Simulation summary

Q: What does GGA-PBEsol give for Sc2BiAlO6 (R3)?
A: The V/N is 11 Å^3/atom.

Q: What does DFT-LDA give for MoSeTe (P6₃mc, hexagonal)?
A: The V/N is 22 Å^3/atom.

Task: estimate the DFT-LDA result for InAlNSb (R3m, rhombohedral).
Answer: V/N 21 Å^3/atom

Task: estimate the PET-OMat-S+D3(BJ) (machine-learned potential) result for WMo3S4Se4 (P3m1).
Answer: V/N 19 Å^3/atom

Task: estimate the GGA-PBEsol result for ordered Na₀.₅Li₀.₅Te (P6₃/mmc, hexagonal) (+1.5% isotropic strain within the (0001) plane).
Answer: V/N 28 Å^3/atom

Q: What does GFN1-xTB (tight binding) give for β-Ga₂O₃ (C2/m, monoclinic) ([010] axis strained uniaxially by +2%)?
A: The V/N is 11 Å^3/atom.
As measured, unstrained Ga2O3 (C2/m) has a volume of 10.44 Å³/atom (273 K, diffraction).

Q: What does DFT-LDA give for Sn₂Pb₃Si₃ (P3m1, trigonal)?
A: The V/N is 27 Å^3/atom.

Task: estimate the rev-vdW-DF2 result for ordered PbS₀.₂₅Se₀.₅Te₀.₂₅ (Pmm2, orthorhombic) (-1.5% isotropic strain within the (001) plane).
Answer: V/N 29 Å^3/atom

Task: estimate the GGA-PBE result for Mg₄RhNi₆P₆ (Im3̄m, cubic).
Answer: V/N 13 Å^3/atom

Task: estimate the DFT-LDA result for In₄NPAs₂ (R3m, rhombohedral) ([0001] axis strained uniaxially by -4.5%).
Answer: V/N 23 Å^3/atom

Task: estimate the GGA-PBEsol result for BaPbZr₂O₆ (Pmm2, orthorhombic) ([001] axis strained uniaxially by -0.5%).
Answer: V/N 14 Å^3/atom

Q: What does SevenNet-0 (machine-learned potential) give for CaZn₂Cu₃ (Cmmm, orthorhombic) ([100] axis strained uniaxially by -1.5%)?
A: The V/N is 16 Å^3/atom.

Q: What does r²SCAN give for Hf₂ZrO₆ (P3̄m1, trigonal)?
A: The V/N is 11 Å^3/atom.

Q: What does MACE-MPA-0 (machine-learned potential) give for AlB2-type TiB2 (P6/mmm)?
A: The V/N is 9 Å^3/atom.
Measurements on TiB2 (P6/mmm) find a volume of 8.59 Å³/atom (diffraction).

Q: What does CHGNet 0.3.0+D3(BJ) (machine-learned potential) give for Rb2AgBiCl6 (Fm-3m)?
A: The V/N is 30 Å^3/atom.

Q: What does rev-vdW-DF2 give for SiTeH2 (P4/mmm)?
A: The V/N is 16 Å^3/atom.

Q: What does optB86b-vdW give for MnPtGa (P6₃/mmc, hexagonal)?
A: The V/N is 14 Å^3/atom.
Experiment gives it a volume of 15.08 Å³/atom (diffraction).

Q: What does GGA-PBEsol give for In₂AlSb₃ (I4̄m2, tetragonal) (-0.5% isotropic strain within the (001) plane)?
A: The V/N is 33 Å^3/atom.

Q: What does rev-vdW-DF2 give for 1T-WS2 (P-3m1)?
A: The V/N is 18 Å^3/atom.
In the lab, WS2 (R3m) shows a volume of 17.74 Å³/atom (diffraction).

Q: What does GGA-PBEsol give for BiAlS₃ (R3c, rhombohedral) (at 0.5 gigapascals)?
A: The V/N is 21 Å^3/atom.

Q: What does GGA-PBE give for PdPb₂ (I4/mcm, tetragonal) (+4.5% isotropic strain within the (001) plane)?
A: The V/N is 26 Å^3/atom.
In the lab, unstrained PdPb2 (I4/mcm) shows a volume of 22.95 Å³/atom (diffraction).

Q: What does PET-OMAD-S (machine-learned potential) give for Ti₄Al₂CN (P3̄m1, trigonal) (-2.4% isotropic strain within the (101̄0) plane)?
A: The V/N is 13 Å^3/atom.

Q: What does PET-MAD-S 1.6 (machine-learned potential) give for Rh₂CdSn (Fm3̄m, cubic) (at 5 gigapascals)?
A: The V/N is 16 Å^3/atom.

Q: What does SevenNet-l3i5 (machine-learned potential) give for PbSi₃C₂Ge₂ (Cmm2, orthorhombic) ([001] axis strained uniaxially by -1%) (remark: doubtful: it relaxed to a cell whose proportions differ from the given one's by over 8%)?
A: The V/N is 18 Å^3/atom.

Task: estimate the GGA-PBE result for CoGa₃ (P4₂/mnm, tetragonal) ([100] axis strained uniaxially by +2%).
Answer: V/N 16 Å^3/atom
Experiment gives unstrained CoGa3 (P42/mnm) a volume of 15.33 Å³/atom (diffraction).

Task: estimate the DFT-LDA result for Cs₂YAsSe (P6̄m2, hexagonal) (-1% isotropic strain within the (0001) plane).
Answer: V/N 39 Å^3/atom

Q: What does RPBE give for cubic SrTiO3 (Pm-3m) (+2% biaxial strain in the (111) plane)?
A: The V/N is 13 Å^3/atom.
Measurements on unstrained SrTiO3 (Pm-3m) find a volume of 11.91 Å³/atom (diffraction).

Task: estimate the PET-OMAD-S (machine-learned potential) result for ordered K₀.₅Na₀.₅MgAs (P4mm, tetragonal).
Answer: V/N 25 Å^3/atom

Task: estimate the MACE-MPA-0 (machine-learned potential) result for K₂CoSe₂ (Ibam, orthorhombic) (remark: not the ground state).
Answer: V/N 30 Å^3/atom

Task: estimate the MACE-MPA-0 (machine-learned potential) result for HfZr₃Ti₂N₆ (Amm2, orthorhombic) (-1.5% isotropic strain within the (001) plane).
Answer: V/N 11 Å^3/atom

Task: estimate the PET-OMAD-S (machine-learned potential) result for alpha-GaN (+3% isotropic strain within the (0001) plane).
Answer: V/N 12 Å^3/atom
In the lab, unstrained GaN (P63mc) shows a volume of 11.52 Å³/atom (diffraction).

Q: What does rev-vdW-DF2 give for ScNbO₄ (P4̄m2, tetragonal) (at 8 gigapascals)?
A: The V/N is 10 Å^3/atom.